First-principles data

At the SevenNet-l3i5 (machine-learned potential) level, KO$_{6}$ScTi$_{2}$ (Amm2) shows an average volume per atom of 12.4 Å³ per atom.

According to GGA-PBE, SmB5P (P4mm) (+3.6% [001] uniaxial strain) has a density of states within about 0.2 eV of the Fermi energy of 1.137 states/eV per atom, a spin polarisation in the vicinity of the Fermi level of 71.22 %, a highest spin moment of any atom of 5.481 μB, an elastic strain energy of 3.722 meV per atom and an applied uniaxial stress (σ > 0 for tension) of 2.549 GPa.

According to GGA-PBEsol, MoO$_{6}$Se (P4/mmm) (at a pressure of 7.5 GPa) has an average volume per atom of 12.3 Å³ per atom.

According to r²SCAN, ordered CsSnBr$_{1.5}$I$_{1.5}$ (Cmmm) (-0.5% uniaxial deformation along [100]) has an average volume per atom of 43.8 Å³ per atom.

At the GGA-PBE level, C$_{2}$NbSi (R3m) shows a lattice parameter a of 3.207 angstrom, a c lattice constant of 16.71 angstrom, a mass per unit volume of 4.855 g/cm3, an average nearest-neighbor distance of 1.967 angstrom, a d$_{min}$(C–first shell) of 1.928 angstrom and a maximum first-shell C–neighbour separation r$_{max}$ of 2.056 angstrom.

At the MACE-MPA-0+D3(BJ) (machine-learned potential) level, BiSbTe3 (P3m1) (at 0.5 GPa) shows an average volume per atom of 32.3 Å³ per atom.

At the AM05 level, GeSi3 (P3m1) shows an electron effective mass of 0.28 m_0.

According to GLLB-SC, MgZn2Se3 (Imm2) has a calculated minimum vertical band gap of 3.069 eV.

At the PET-MAD-S 1.6 (machine-learned potential) level, ZrGeO4 (I41/a) (-1.2% biaxial strain in the (110) plane) shows an average volume per atom of 10.3 Å³ per atom. When unstrained ZrGeO4 (I41/a) is measured, the volume is 10.41 Å³/atom (diffraction).

According to LDA, NbZrTi2Si8 (Amm2) (remark: doubtful: it includes the strain energy of another functional's geometry) has an E$_{f}$ of -0.65 eV atom⁻¹.

At the PET-OMat-S+D3(BJ) (machine-learned potential) level, ordered AlAs$_{0.5}$Sb$_{0.5}$ (R3m) ((0001) in-plane biaxial strain of +0.8%) shows an elastic strain energy of 1.259 meV per atom and a mean in-plane normal stress in the tension-positive convention of 0.994 GPa.

At the PBE+D3(BJ) level, ordered AlAs$_{0.75}$Sb$_{0.25}$ (R3m) ((0001) in-plane biaxial strain of +1%) shows an average volume per atom of 24.8 Å³ per atom.